DFT-PBEsol run on B₄AsPSb₂ (#160), 2 + 2 superlattice finished: m_h* (harmonic average over directions) = 0.237 m₀
PBE+D3(BJ) run on Bi₂Te₃ (bismuth telluride), freestanding sheet, two layers, turned 180°, Te over a deeper Te finished: interlayer binding energy E_b of the two sheets = 0.415 J m-2
DFT-r2SCAN run on ZnCoRuSi (#216) finished: calculated energy gap = 0.0 eV
r2SCAN+D3(BJ) run on SnSSe, sheet, two layers, parallel, S over Se finished: interlayer binding energy E_b of the two sheets = 0.168 J m-2
DFT-r2SCAN run on CoNiAsP (P3m1), 3 + 3 superlattice finished: volume per atom = 13 Å³/atom
PBE+U run on BiFeO₃ (bismuth ferrite) (#161) (remark: not the ground state) finished: largest single-site spin moment (m_max) = 4.239 μB [experimental value: ordered moment 4.11 μB (rhombohedrally distorted perovskite, single crystal, for Fe)]
DFT-PBE run on TiGe (#216) finished: volume per atom = 25 Å³/atom
DFT-r2SCAN run on Zn₂Hg₂Se₂TeS (#156), 1 + 1 superlattice finished: ρ_calc = 6.649 g/cm³, avg. NN distance r_NN = 2.509 angstrom, lattice parameter along the a axis = 4.189 angstrom, unit-cell edge length c = 13.96 angstrom, average distance from Te to its 4 nearest neighbors = 2.740 angstrom, average distance from S to its 4 nearest neighbors = 2.516 angstrom